Computed values

NiCu (C2/m), (001) surface, 8.5 Å film; DFT (PBEsol); net moment 0.14 μB/atom
K2VCl3F (Immm); r2SCAN+rVV10 (remark: not the ground state); net moment 0.43 μB/atom
Al₂NiTb (Cmcm, no. 63); PBEsol+U+SOC; net moment 1.55 μB/atom; vs experiment: saturation moment per atom 1.755 μB (polycrystal, 2 K, isothermal magnetization)
Cu₂P₂U (P-3m1, no. 164); rev-vdW-DF2+SOC; net moment 0.35 μB/atom
Fe₅Pd₄Pt (P4/mmm, no. 123); HISS; net moment 1.82 μB/atom
Ge₂MoSi₄Ti₂, (001) surface slab, thickness t ≈ 13 Å (ordered-cell indices), Sn substitution at the outermost Si sites; DFT (r2SCAN); net moment 0.17 μB/atom
CoIr₂ (I4/mmm, no. 139); DFT (r2SCAN); net moment 0.64 μB/atom
U2Pt2Sn (P4/mbm); hybrid DFT (HSE06); net moment 0.88 μB/atom